Within B3LYP, wolframite-type magnesium tungstate is found to have an elastic constant C33 of 288 GPa, an elastic constant C44 of 69.4 GPa and an elastic constant C66 of 32.1 GPa.

When PtSb2 (Pa-3) is measured, the C44 is 59 GPa (pyrite, single crystal, 298 K, ultrasonic pulse-echo). Within r2SCAN+D3, geversite (platinum diantimonide) is found to have an elastic constant C33 of 256 GPa, an elastic constant C44 of 59.8 GPa and an elastic constant C66 of 59.8 GPa.

Measurements on ZrB2 (P6/mmm) find a C33 of 436 GPa (hexagonal), a C44 of 247.5 GPa (single crystal, 300 K) and a C66 of 255.4 GPa (single crystal, 300 K, rectangular parallelepiped resonance). AlB2-type zirconium diboride (No. 191) was studied in revPBE, where its elastic constant C33 equals 419 GPa, its elastic constant C44 equals 243 GPa and its elastic constant C66 equals 247 GPa.

Measurements on EuTe (Fm-3m) find a C44 of 16.3 GPa (77.6 K). Within DFT-LDA, rock-salt europium telluride is found to have an elastic constant C33 of 125 GPa, an elastic constant C44 of 17.0 GPa and an elastic constant C66 of 17.0 GPa.

As measured, CaMoO4 (I41/a) has a C33 of 126 GPa (single crystal, 293 K), a C44 of 36.9 GPa (tetragonal 4/m, single crystal) and a C66 of 46.1 GPa (single crystal, 293 K). Within r2SCAN meta-GGA, powellite (calcium molybdate) is found to have an elastic constant C33 of 132 GPa, an elastic constant C44 of 36.9 GPa and an elastic constant C66 of 46.1 GPa.

As measured, Tl3AsSe3 (R3m) has a C33 of 37.2 GPa (acoustic velocity) and a C44 of 8.15 GPa (acoustic velocity). Within PBE+D3, Tl3AsSe3 (thallium arsenic selenide) (No. 160) is found to have an elastic constant C33 of 32.8 GPa, an elastic constant C44 of 7.8 GPa and an elastic constant C66 of 8.0 GPa.

Within revPBE+D3, inyoite (CaB3O3(OH)5·4H2O) is found to have an elastic constant C33 of 54.4 GPa, an elastic constant C44 of 20.8 GPa and an elastic constant C66 of 16.7 GPa.

Measurements on BeO (P63mc) find a C33 of 494 GPa (bromellite), a C44 of 153 GPa (bromellite) and a C66 of 167 GPa (hexagonal). Within rVV10, alpha-beryllium oxide is found to have an elastic constant C33 of 468 GPa, an elastic constant C44 of 137 GPa and an elastic constant C66 of 158 GPa.

Within RPBE, orthorhombic perovskite sodium manganese trifluoride is found to have an elastic constant C33 of 80.3 GPa, an elastic constant C44 of 20.9 GPa and an elastic constant C66 of 23.0 GPa.

When LiCl (Fm-3m) is measured, the C44 is 24.6 GPa (single crystal, 300 K). rock-salt LiCl (Fm-3m) was studied in r2SCAN+rVV10, where its elastic constant C33 equals 66.8 GPa, its elastic constant C44 equals 28.2 GPa and its elastic constant C66 equals 28.2 GPa.

skutterudite CoAs3 (Im-3) was studied in r2SCANh, where its elastic constant C33 equals 282 GPa, its elastic constant C44 equals 94.5 GPa and its elastic constant C66 equals 94.5 GPa.

C15 CaAl2 (Fd-3m) was studied in MS2, where its elastic constant C33 equals 123 GPa, its elastic constant C44 equals 40.7 GPa and its elastic constant C66 equals 40.7 GPa.

Within r2SCAN+rVV10, CrNaSi2O6 (No. 15) is found to have an elastic constant C33 of 308 GPa, an elastic constant C44 of 75.5 GPa and an elastic constant C66 of 105 GPa.

In experiments on Y3Ga5O12 (Ia-3d), the C44 is 95.5 GPa (garnet). Within r2SCANh, YGG (yttrium gallium garnet) is found to have an elastic constant C33 of 297 GPa, an elastic constant C44 of 96.8 GPa and an elastic constant C66 of 96.8 GPa.

Experiment gives Al2Mn3Si3O12 (Ia-3d) a C44 of 95.2 GPa (spessartite, garnet, single crystal, 298 K, 95 mol% spessartite). Within MS2, spessartine (Al2Mn3Si3O12) is found to have an elastic constant C33 of 302 GPa, an elastic constant C44 of 88.8 GPa and an elastic constant C66 of 88.8 GPa.

PbAlO(BO3) (Pnma) was studied in PBE0, where its elastic constant C33 equals 141 GPa, its elastic constant C44 equals 87.7 GPa and its elastic constant C66 equals 61.1 GPa.

K2Hg(CN)4 (Fd-3m) was studied in revTPSS, where its elastic constant C33 equals 19.5 GPa, its elastic constant C44 equals 3.0 GPa and its elastic constant C66 equals 3.0 GPa.

Within r2SCAN0, VNaSi2O6 (No. 15) is found to have an elastic constant C33 of 308 GPa, an elastic constant C44 of 74.8 GPa and an elastic constant C66 of 106 GPa.

When KBr (Fm-3m) is measured, the C44 is 5.07 GPa (NaCl structure, single crystal, 298 K, adiabatic, ultrasonic). Within r2SCANh, rock-salt potassium bromide (No. 225) is found to have an elastic constant C33 of 38.4 GPa, an elastic constant C44 of 5.4 GPa and an elastic constant C66 of 5.4 GPa.

Cu6Sn5 (C2/c) was studied in r2SCAN meta-GGA, where its elastic constant C33 equals 150 GPa, its elastic constant C44 equals 39.0 GPa and its elastic constant C66 equals 44.1 GPa.

In the lab, TiNi (Pm-3m) shows a C44 of 40 GPa (B2). B2 TiNi (Pm-3m) was studied in DFT (PBE), where its elastic constant C33 equals 180 GPa, its elastic constant C44 equals 48.7 GPa and its elastic constant C66 equals 48.7 GPa.

Experiment gives Fe3Al (Fm-3m) a C44 of 138 GPa (sound velocities). Within DFT (PBE), Fe3Al (Fm-3m) is found to have an elastic constant C33 of 203 GPa, an elastic constant C44 of 141 GPa and an elastic constant C66 of 141 GPa.

Sn4Ni3 (No. 12) was studied in optB88-vdW, where its elastic constant C33 equals 155 GPa, its elastic constant C44 equals 57.4 GPa and its elastic constant C66 equals 45.0 GPa.

In the lab, NbN (Fm-3m) shows a C44 of 117 GPa (295 K, neutron scattering). NbN (niobium nitride) (No. 225) was studied in B3LYP, where its elastic constant C33 equals 636 GPa, its elastic constant C44 equals 82.2 GPa and its elastic constant C66 equals 82.2 GPa.